{"compound": "NaAuC2N2", "space_group": "R-3", "system": "at p = 7.5 GPa", "method": "DFT (r2SCAN)", "calculated band gap Eg [eV]": 0.58}
{"compound": "O3-NaRhO2", "space_group": "R-3m", "system": "(0001)-plane biaxial strain: +3%", "method": "HSE06@PBE", "calculated band gap Eg [eV]": 2.71, "measured": "unstrained NaRhO2 (R-3m): band gap = 1.8 eV (298 K, UV-vis diffuse reflectance)"}
{"compound": "HfZrTi2O8", "space_group": "C222", "method": "DFT (PBEsol)", "calculated band gap Eg [eV]": 2.08}
{"compound": "Hg2TeO3", "space_group": "Pma2", "method": "HSEsol", "calculated band gap Eg [eV]": 2.81}
{"compound": "Al3Sb2As", "space_group": "P3m1", "method": "GW (G₀W₀@PBE)", "calculated band gap Eg [eV]": 0.80}
{"compound": "MgSnN2", "space_group": "P3m1", "system": "at 4 GPa", "method": "hybrid DFT (HSE06)", "calculated band gap Eg [eV]": 0.86, "measured": "MgSnN2 (alloy, Fm-3m) at ambient pressure: band gap = 2.3 eV"}
{"compound": "Ga3PAs2", "space_group": "P3m1", "method": "HSE06@PBE", "calculated band gap Eg [eV]": 1.29}
{"compound": "AgCd2CCl", "space_group": "Pmm2", "system": "Pmm2-ordered", "method": "optB88-vdW", "calculated band gap Eg [eV]": 0.67}
{"compound": "cubic zinc sulfide", "system": "+1% [111] uniaxial strain", "method": "DFT-LDA", "calculated band gap Eg [eV]": 2.07, "measured": "unstrained ZnS (β, F-43m): band gap = 3.54 eV (300 K)"}
{"compound": "TaNbN2", "space_group": "P321", "system": "uniaxial [1-100] strain of +1.5%, laterally clamped", "method": "DFT (PBE)", "calculated band gap Eg [eV]": 0.00}
{"compound": "orthorhombic sodium hydroxide", "system": "[100]–[010] shear strain: +3.6%", "method": "DFT (PBE)", "calculated band gap Eg [eV]": 2.85}
{"compound": "PbSi2", "space_group": "I-4m2", "method": "DFT (PBEsol)", "calculated band gap Eg [eV]": 0.00}
{"compound": "MgSiO3", "space_group": "Imm2", "system": "started as Cm", "method": "HSE06@PBE", "calculated band gap Eg [eV]": 6.54, "measured": "MgSiO3 (enstatite, Pbca): band gap = 8.8 eV (300 K, normal-incidence specular reflectance)"}
{"compound": "Mg3ZnGe2O8", "space_group": "R-3m", "method": "hybrid DFT (HSE06)", "calculated band gap Eg [eV]": 4.19}
{"compound": "GeSiO4", "space_group": "Cmmm", "method": "hybrid DFT (HSE06)", "calculated band gap Eg [eV]": 5.44}
{"compound": "Hf2ZrTiO8", "space_group": "P-42m", "method": "DFT (PBE)", "calculated band gap Eg [eV]": 3.48}